DFT results

Q: What does GW (G₀W₀@HSE06) give for C14H12N2S4 (P-1, No. 2) (at 2 GPa)?
A: The calculated band gap is 2.58 eV.

Task: estimate the DFT (r2SCAN) result for B1 yttrium mononitride ((111) in-plane biaxial strain of -1%).
Answer: calculated band gap 0.53 eV
In experiments on unstrained YN (Fm-3m), the band gap is 1.5 eV.

Q: What does HSE12s give for titanium palladium germanide (TiPdGe) (P-62m, No. 189) ([0001] axis strained uniaxially by +1.6%)?
A: The calculated band gap is 0.00 eV.

Q: What does hybrid DFT (HSE06) give for 36H-silicon carbide ((0001) in-plane biaxial strain of -0.75%)?
A: The calculated band gap is 2.69 eV.
As measured, unstrained SiC (4H, P63mc) has a band gap of 3.28 eV (300 K).

Q: What does optB86b-vdW give for niobium tungsten molybdenum telluride (NbW2MoTe8) (P3m1, No. 156)?
A: The calculated band gap is 0.00 eV.

Q: What does GW (G₀W₀@r²SCAN) give for BaCaGeS4 (P21/m) (-3% uniaxial strain along [100], other dimensions held)?
A: The calculated band gap is 4.24 eV.

Task: estimate the DFT (r2SCAN) result for SrMg2NiF8 (P2/m) (spins 120° spiral).
Answer: calculated band gap 3.43 eV

Q: What does hybrid DFT (HSE06) give for cesium thallium aluminum chloride (Cs2TlAlCl6) (Fm-3m, No. 225) ((111) in-plane biaxial strain of +1.5%)?
A: The calculated band gap is 4.87 eV.

Q: What does r²SCAN+rVV10 give for C6H4F8N2O6 (P-1, No. 2) (+1.6% biaxial (100) strain at constant perpendicular cell length)?
A: The calculated band gap is 4.82 eV.

Task: estimate the DFT (r2SCAN) result for Cu4Zn2SiGeO4Te4 (Amm2).
Answer: calculated band gap 0.00 eV

Task: estimate the r²SCAN+D4 result for Ba2MgS2Br2 (I4/mmm, No. 139) (+3.6% biaxial (001) strain at constant perpendicular cell length).
Answer: calculated band gap 3.11 eV

Task: estimate the hybrid DFT (HSE06) result for SnGeSeTe (R3m, No. 160) ((10-10) in-plane biaxial strain of +1%).
Answer: calculated band gap 0.54 eV

Q: What does r²SCAN+rVV10 give for TaNbVWTe8 (Cm, No. 8) ((100) in-plane biaxial strain of +3%)?
A: The calculated band gap is 0.00 eV.

Q: What does DFT (PBEsol) give for Co3Ni2Cu intermetallic (P4mm, No. 99)?
A: The calculated band gap is 0.00 eV.

Q: What does hybrid DFT (HSE06) give for wolframite-type manganese molybdate (P2/c, No. 13) (at the lattice parameters of MgMoO4)?
A: The calculated band gap is 1.38 eV.

Task: estimate the DFT-LDA result for Ga4SbAs3 (Cm) (+1.5% uniaxial strain along [001]).
Answer: calculated band gap 0.00 eV
Experimentally, GaAs0.75Sb0.25 (alloy, F-43m) has a band gap of 1.08 eV (film, 300 K, photoemission).

Task: estimate the hybrid DFT (HSE06) result for wurtzite indium(III) nitride (P63mc, No. 186).
Answer: calculated band gap 0.73 eV
Experimentally, it has a band gap of 0.7 eV (photoluminescence).

Task: estimate the PBEsol+DMFT result for Hf5Mn4Co (P4/mmm) (on the lattice of Ti5Mn4Co).
Answer: calculated band gap 0.00 eV

Task: estimate the hybrid DFT (HSE06) result for SrPbGeSe4 (Ama2, No. 40) (strained +3.6% in shear between [100] and [010]).
Answer: calculated band gap 2.23 eV

Task: estimate the hybrid DFT (HSE06) result for CsAsCl6 (F-43m, No. 216) (at the lattice parameters of CsVCl6).
Answer: calculated band gap 2.51 eV

Task: estimate the hybrid DFT (HSE06) result for strontium gold antimonide (Sr4Au3Sb) (I4/mmm, No. 139).
Answer: calculated band gap 0.00 eV

Task: estimate the hybrid DFT (HSE06) result for vanadium molybdenum chromium nitride (V2MoCrN4) (P-6m2, No. 187) (at the lattice parameters of Ta2MoCrN4).
Answer: calculated band gap 0.00 eV

Task: estimate the DFT (r2SCAN) result for Al3BAs3Sb (Amm2, No. 38).
Answer: calculated band gap 1.04 eV

Q: What does DFT (r2SCAN) give for Ag2SnSe3 (Cmc21) (-1.5% biaxial strain in the (001) plane) (remark: doubtful: the gap is so narrow that the bands may be crossed or inverted)?
A: The calculated band gap is 0.12 eV.
As measured, unstrained Ag2SnSe3 (phase not stated) has a band gap of 0.81 eV (293 K, photoelectric measurements).

Q: What does hybrid DFT (HSE06) give for SnAsTe3 (P21/m)?
A: The calculated band gap is 0.00 eV.

Q: What does optB86b-vdW give for potassium lead cobalt hydride (KPbCoH6) (Cm, No. 8)?
A: The calculated band gap is 1.34 eV.

Q: What does hybrid DFT (HSE06) give for Mo5S2Se4Te4 (P3m1)?
A: The calculated band gap is 0.00 eV.

Task: estimate the hybrid DFT (HSE06) result for iron cobalt silicide (FeCo3Si2) (Cm, No. 8) (Cm-ordered, unlike-pair fraction 53%).
Answer: calculated band gap 0.00 eV

Q: What does vdW-DF-C09 give for Sc2RuPd intermetallic (Fm-3m, No. 225)?
A: The calculated band gap is 0.00 eV.

Q: What does PBEsol0 give for cubic barium titanium oxide (strained +4.5% in shear between [001] and [110])?
A: The calculated band gap is 3.68 eV.
In the lab, unstrained BaTiO3 (Pm-3m) shows a band gap of 3.41 eV (thermal gap from high-temperature equilibrium conductivity (above 600 C), conductivity minimum vs PO2).

Q: What does DFT (PBEsol) give for lead sulfide (Pb4S3) (R-3m, No. 166)?
A: The calculated band gap is 0.00 eV.

Q: What does r²SCAN+D3(BJ) give for magnesium cadmium selenide (MgCd5Se6) (R3, No. 146)?
A: The calculated band gap is 1.42 eV.